GeBiTe$_{3}$ in R$\bar{3}$ | rVV10 | cell volume per atom 34.8 Å³/atom
Au$_{2}$AgSn$_{2}$ in P3m1 | BLYP (remark: doubtful: it relaxed to a cell whose proportions differ from the given one's by over 8%) | cell volume per atom 25.6 Å³/atom
GaAl$_{2}$BAs$_{4}$ in Pmm2 | BEEF-vdW | cell volume per atom 21.2 Å³/atom
Au$_{2}$ZnGeTe$_{4}$ in I$\bar{4}$ | PET-OMat-S (machine-learned potential) | cell volume per atom 31.0 Å³/atom
ScRuNiZn in Pmmm | PET-OMat-S (machine-learned potential) | cell volume per atom 14.4 Å³/atom
Hf3TaPd2Si4 in Cm | hybrid DFT (HSE06) | cell volume per atom 16.1 Å³/atom
hexabromodisilane in R$\bar{3}$, at 3 GPa | rVV10 | cell volume per atom 27.9 Å³/atom; vs experimental value: SiBr3 (C2/m) at ambient pressure: volume 33.76 Å³/atom (173 K, diffraction)
CaPdCuGe2 in I-4m2 | DFT (LDA) | cell volume per atom 17.3 Å³/atom
LuRhAu2 in P4/mmm | DFT (r2SCAN) | cell volume per atom 17.5 Å³/atom
SrMg2Y in Fm-3m | DFT (LDA) | cell volume per atom 29.1 Å³/atom
Ta$_{4}$TiVN$_{6}$ in P$\bar{6}$ | hybrid DFT (HSE06) | cell volume per atom 10.7 Å³/atom
niobium gallium carbide MAX phase in P6$_{3}$/mmc, (0001) biaxial strain, ε = +1.5% | HISS | cell volume per atom 14.4 Å³/atom
TaMoAuPt in Pmmm | hybrid DFT (HSE06) | cell volume per atom 16.0 Å³/atom
Ru$_{2}$Ir in P$\bar{6}$m2 | optB88-vdW | cell volume per atom 14.1 Å³/atom
BaNiSn3 in I4mm | DFT (r2SCAN) | cell volume per atom 25.6 Å³/atom
CdInGaSe2Te2 in C2, at 1 GPa | MACE-MPA-0 (machine-learned potential) | cell volume per atom 31.5 Å³/atom
Ba2HgO2Br2 in C2/m | DFT (r2SCAN) | cell volume per atom 26.6 Å³/atom
chalcopyrite zinc silicon arsenide in I$\bar{4}$2d | r²SCAN+D3(BJ)-ATM | cell volume per atom 21.2 Å³/atom
YZr$_{4}$O$_{9}$ in P1 | hybrid DFT (HSE06) | cell volume per atom 12.1 Å³/atom
ZrAuIn in P6$_{3}$/mmc | DFT (r2SCAN) | cell volume per atom 20.5 Å³/atom
Cs$_{2}$Ni$_{3}$Se$_{4}$ in Fmmm | MACE-MPA-0 (machine-learned potential) | cell volume per atom 28.6 Å³/atom
magnesium metagermanate ilmenite | PBEsol+D3(BJ) | cell volume per atom 9.8 Å³/atom; vs experimental value: volume 9.67 Å³/atom (diffraction)
RhNi$_{2}$Ag$_{3}$ in P4/mmm | hybrid DFT (HSE06) (remark: doubtful) | cell volume per atom 15.4 Å³/atom
monoclinic barium bismuthate in C2/m | HSE12s | cell volume per atom 16.2 Å³/atom; vs experimental value: volume 16.42 Å³/atom (diffraction)
chalcopyrite BeSiAs2 in I-42d | DFT (LDA) | cell volume per atom 18.4 Å³/atom
CdZn$_{3}$Sn$_{2}$O$_{8}$ in R$\bar{3}$m | PET-OMAD-S (machine-learned potential) | cell volume per atom 12.1 Å³/atom
K3ZnF6 in P-1, +1.5% biaxial strain in the (001) plane | DFT-PBEsol | cell volume per atom 16.5 Å³/atom
YbHgSn in P6$_{3}$mc, (0001) biaxial strain, ε = -1% | DFT-PBEsol | cell volume per atom 24.5 Å³/atom
Ag$_{2}$InBO$_{4}$ in I$\bar{4}$ | hybrid DFT (HSE06) | cell volume per atom 12.5 Å³/atom
SrMg$_{3}$SnN$_{4}$ in Cm, (001) biaxial strain, ε = +1.5% | hybrid DFT (HSE06) | cell volume per atom 14.3 Å³/atom
Ge$_{2}$MnTe$_{4}$ in C2/m | MACE-MPA-0 (machine-learned potential) | cell volume per atom 27.6 Å³/atom
barium zirconate in P6$_{3}$/mmc | DFT (r2SCAN) | cell volume per atom 15.5 Å³/atom; vs experimental value: BaZrO3 (Pm-3m): volume 14.73 Å³/atom (diffraction)